DFT results

We ran RS-DDH on TiSi3C4 (space group R3m) (at 8 GPa) and found that its calculated band gap is 1.83 eV. When Ca2CuO3 (space group Immm) (+1.5% [001] uniaxial strain, lateral dimensions fixed) is calculated with HSE06 hybrid DFT, the calculated band gap is 0.00 eV. Experiment gives unstrained Ca2CuO3 (Immm) a band gap of 1.7 eV (electron spectroscopy). We ran HSE06 hybrid DFT on MnO3Sr2 (space group Immm) and found that its calculated band gap is 0.00 eV. We ran r2SCAN meta-GGA on ZrNi4Ag (space group F-43m) and found that its calculated band gap is 0.00 eV. When GeSSeSn (space group R3m) (+4.5% biaxial (0001) strain at constant perpendicular cell length) is calculated with HSE06 hybrid DFT, the calculated band gap is 0.93 eV. When Cd2HgMgSe4 (space group Amm2) is calculated with HSE03, the calculated band gap is 1.10 eV. We ran HSE06 hybrid DFT on NTi (space group Cmcm) (constrained to the MoN lattice) and found that its calculated band gap is 0.00 eV. Experimentally, unstrained NTi (phase not stated) has a band gap of 0 eV (metallic, no gap). When AgAuSn2 (space group P4/mmm) is calculated with HSE06 hybrid DFT, the calculated band gap is 0.00 eV. When KNa2P (space group Pmmn) (-0.75% biaxial strain parallel to (001)) is calculated with SCAN, the calculated band gap is 0.66 eV. When pyrite-type O2Zn (+1% biaxial strain parallel to (110)) is calculated with DD-r2SCANH (remark: doubtful: the k-points may have missed a band edge, or a crossing of bands), the calculated band gap is 5.71 eV. Experiment gives O2Zn (Pa-3) a band gap of 4.5 eV (nanostructure, optical measurement). We ran HISS on BaCuGa (space group P-6m2) (constrained to the BaPdGa lattice) and found that its calculated band gap is 0.00 eV. We ran r2SCAN+rVV10 on NbRu2Ni (space group P4/mmm) and found that its calculated band gap is 0.00 eV. When Al6RhZn2 (space group P-62m) is calculated with r2SCAN+rVV10, the calculated band gap is 0.00 eV. When La3FeBi (space group R3m) (+2% biaxial strain in the (0001) plane, other dimensions held) is calculated with vdW-DF3-opt1, the calculated band gap is 0.00 eV. We ran HISS on Ni2Si2Zr (space group I4/mmm) and found that its calculated band gap is 0.00 eV. We ran r2SCAN meta-GGA on Rb4SSe (space group R-3m) (constrained to the Cs4SSe lattice) and found that its calculated band gap is 1.98 eV.